DFT results

## rhombohedral intermetallic MgZr3Rh4 (11-20) surface [R-3m, #166], 11.4 Å film
vdW-DF-cx results
calculated band gap: 0.00 eV

## Hf2Cr3Al [R-3m], neutral Al-on-Hf antisite, 24-atom cell
PBEsol results
density of states within about 0.4 eV of the Fermi level: 1.039 states/eV per atom

## TaNbP2 [Pc], neutral Nb vacancy (site 2 of 2), 32-atom cell
r²SCAN results
mean outward shift of the defect site's first shell of neighbours: -0.014 Å
largest shift of a host atom: 0.078 Å

## scheelite-type SrMoO4 [I41/a], Ag substituting for Sr, 1 in 4
r²SCAN results
substitution energy: 8.83 eV

## Al2SiO5 [Pnnm], Cr substituting for Si, 1 in 4
HSE06 results
lattice constant a: 7.806 Å
lattice constant b: 7.981 Å
lattice constant c: 5.592 Å
mean distance from the doped site to its 4 nearest neighbours: 1.768 Å
change in volume per atom: 1.922 %

## TiNb2C2 [C2/c]
HSE06 results
density of states within about 0.4 eV of the Fermi level: 0.423 states/eV per atom

## orthorhombic MgZr3Pt2PdAl2 [Amm2, #38]
r²SCAN results
density of states within about 0.2 eV of the Fermi level: 0.490 states/eV per atom

## cubic CoAlSi (cobalt aluminum silicide) [F-43m, #216]
PBEsol+DMFT results
largest lasting moment of a d shell in the paramagnet: 0.100 μB
largest instantaneous moment of a d shell: 1.289 μB

## NiPO4 [I41md]
PET-OMat-S (machine-learned potential) results
volume: 9.1 Å³ per atom

## monoclinic In5Ga2PSb6 [Cm, #8], neutral Ga-site vacancy (site 1 of 2), 42-atom cell
PBEsol results
remark: doubtful: the moment doesn't fit the electron count, so bands are partly filled on this k-mesh
net spin moment of the cell: 0.733 μB
largest spin moment on one atom: 0.084 μB

## Ag2CdP2S6, neutral P-on-S antisite defect in a sheet, 33-atom cell, from the pure elements
r²SCAN results
formation energy: 1.96 eV

## rhombohedral In3GaTe4 (indium gallium telluride) [R-3m, #166], (11-20)-oriented surface, 10.7 Å film
PBEsol results
surface energy: 0.39 J/m²

## orthorhombic Mg2MnSe3 (magnesium manganese selenide) [Imm2, #44]
PBEsol results
remark: not the ground state
bulk modulus: 51 GPa

## tetragonal intermetallic TiRh4Al3 [P4/mmm, #123], neutral Rh-site vacancy, 32-atom cell, from the pure elements
LDA results
remark: doubtful: it includes the strain energy of another functional's geometry
formation energy: 1.92 eV

## rhombohedral intermetallic La4In3 (10-10) surface [R-3, #148], 8.4 Å film
PBEsol results
work function: 3.20 eV

## trigonal KRhSe2 (potassium rhodium selenide) [P-3m1, #164], (10-10)-oriented surface, 16.5 Å film
LAK results
ionization energy: 3.38 eV

## tetragonal ScTe (scandium telluride) [P4/nmm, #129], (110)-oriented surface, 11.3 Å film
r2SCAN+SOC results
density of states within about 0.2 eV of the Fermi level: 0.689 states/eV per atom

## NiB [Cmcm]
SevenNet-l3i5 (machine-learned potential) results
volume: 8.0 Å³ per atom
expt.: volume 8.02 Å³/atom (diffraction)

## triclinic Al5InGa2Sb4As4 [P1, #1]
HSE06 results
volume: 27.3 Å³ per atom

## orthorhombic La2Ni4AsPN2 [Amm2, #38]
BEEF-vdW results
density of states within about 0.4 eV of the Fermi level: 0.682 states/eV per atom

## hexagonal intermetallic Ca3PtAl3Sn2 (10-10) surface [P-62m, #189], 6.3 Å film
HISS+SOC results
calculated band gap: 0.00 eV

## monoclinic SrPb2Ti3O9 (strontium lead titanium oxide) [Pm, #6], Nb on the Ti site (site 2 of 3), 1 in 6
mTASK results
calculated widest gap near the Fermi level: 3.087 eV
calculated gap between filled and empty levels: 0.000 eV

## 2H-CuAlO2, Ti on the Al site, 1 in 18
LDA results
remark: doubtful
net spin moment of the cell: 0.000 μB
largest spin moment on one atom: 0.000 μB

## rhombohedral intermetallic GdIn [R-3m, #166]
HSE03 results
magnetic moment: 3.64 μB per atom